| Formula | Symmetry | Case | Theory | Result | measured |
|---|---|---|---|---|---|
| BaGa4Se7 | Pc | on the r2SCAN+rVV10 structure | G₀W₀@r2SCAN | calculated band gap 3.08 eV | band gap = 2.64 eV |
| BaFe2Se3 | Pnma | - | DFT (LDA) | average volume per atom 20.7 Å^3/atom | volume = 24.50 Å³/atom (5 K, diffraction) |
| YbP | Fm-3m | - | vdW-DF3-opt2 | Yb spin magnetic moment m_s 0.00 μ_B | ordered moment = 0.79 μB (for Yb) |
| AuSe | C2/m | - | HSE06, corrected for spin-orbit coupling | ΔE_f -0.12 eV atom⁻¹ | formation enthalpy = -7.9 kJ/mol (monoclinic, 298 K) |
| alpha-Na2B4O7 | - | - | DFT-r2SCAN | ΔE_f -2.53 eV atom⁻¹ | formation enthalpy = -786.4 kcal/mol, or -2.623 eV/atom (β, triclinic) |
| cubic Laves phase YIr2 | - | - | r2SCAN0 | ΔE_f -0.94 eV atom⁻¹ | formation enthalpy = -178.2 kJ/mol (powder, direct synthesis calorimetry at 1473 K) |
| zircon-type DyVO4 | - | - | r2SCAN+rVV10 | aggregate shear modulus 54.9 GPa; polycrystalline Young's modulus E 147 GPa; polycrystalline Poisson's ratio ν 0.338; elastic constant C11 277 GPa; elastic constant C12 54.0 GPa; elastic constant C13 93.1 GPa | C11 = 242 GPa (tetragonal I4_1/amd, 298 K, Brillouin scattering), C12 = 50 GPa |
| K3Nb2AsSe11 | Cc | - | AM05 | average volume per atom 28.8 Å^3/atom | volume = 27.76 Å³/atom (diffraction) |